{"formula": "MgPdTe", "sg": "F-43m", "xc": "rVV10", "remark": "without LO-TO splitting", "highest Γ-point phonon frequency [cm⁻¹]": 176}
{"formula": "HfZrCo4", "sg": "F-43m", "xc": "HSE06", "remark": "without LO-TO splitting", "highest Γ-point phonon frequency [cm⁻¹]": 325}
{"formula": "Sr2Ca2Cd2P2BiSb", "sg": "Cm", "case": "lattice fixed to that of Sr2Ca2Mg2P2BiSb", "xc": "PET-OMAD-S (machine-learned potential)", "remark": "without LO-TO splitting", "highest Γ-point phonon frequency [cm⁻¹]": 253}
{"formula": "Cs2Li2TiTe4", "sg": "C222", "xc": "MACE-MPA-0 (machine-learned potential)", "remark": "without LO-TO splitting", "highest Γ-point phonon frequency [cm⁻¹]": 331}
{"formula": "L21 HfCo2Sn", "xc": "MACE-MPA-0 (machine-learned potential)", "remark": "without LO-TO splitting", "highest Γ-point phonon frequency [cm⁻¹]": 192}
{"formula": "CaRh2GaSi", "sg": "I4mm", "case": "at 5 GPa", "xc": "PET-OMat-S (machine-learned potential)", "remark": "without LO-TO splitting", "highest Γ-point phonon frequency [cm⁻¹]": 379}
{"formula": "Zn4SSe2Te", "sg": "I-42m", "case": "-2% uniaxial strain parallel to [001]", "xc": "r2SCAN", "remark": "without LO-TO splitting", "highest Γ-point phonon frequency [cm⁻¹]": 295}
{"formula": "Cd3Zn2Te5", "sg": "Imm2", "xc": "PET-OMat-S+D3(BJ) (machine-learned potential)", "remark": "without LO-TO splitting", "highest Γ-point phonon frequency [cm⁻¹]": 182}
{"formula": "AlGa3SbAs3", "sg": "Pm", "xc": "r2SCAN", "remark": "without LO-TO splitting", "highest Γ-point phonon frequency [cm⁻¹]": 339}
{"formula": "Ti3Cu4", "sg": "I4/mmm", "case": "-1% biaxial strain parallel to (001)", "xc": "EAM (force field)", "remark": "doubtful: it relaxed to a cell whose proportions differ from the given one's by over 8%; without LO-TO splitting", "highest Γ-point phonon frequency [cm⁻¹]": 278}
{"formula": "La2PdGe", "sg": "Amm2", "xc": "PBEsol", "remark": "without LO-TO splitting", "highest Γ-point phonon frequency [cm⁻¹]": 160}
{"formula": "WHfTaC3", "sg": "Imm2", "xc": "PBEsol", "remark": "without LO-TO splitting", "highest Γ-point phonon frequency [cm⁻¹]": 666}
{"formula": "NiSnO3", "sg": "R-3", "case": "-1.5% uniaxial strain along [11-20]", "xc": "rigid-ion Morse (force field)", "remark": "without LO-TO splitting", "highest Γ-point phonon frequency [cm⁻¹]": 764}
{"formula": "NbTiPtSe6", "sg": "P3m1", "xc": "rVV10", "remark": "without LO-TO splitting", "highest Γ-point phonon frequency [cm⁻¹]": 279}
{"formula": "Sn3S5Se", "sg": "P31m", "case": "+1.5% biaxial strain parallel to (0001)", "xc": "rVV10", "remark": "without LO-TO splitting", "highest Γ-point phonon frequency [cm⁻¹]": 293}
{"formula": "WP2", "sg": "Cmc21", "xc": "PBEsol", "remark": "without LO-TO splitting", "highest Γ-point phonon frequency [cm⁻¹]": 538, "lab value": "highest zone-centre phonon = 550 cm⁻¹ (single crystal, Raman scattering)"}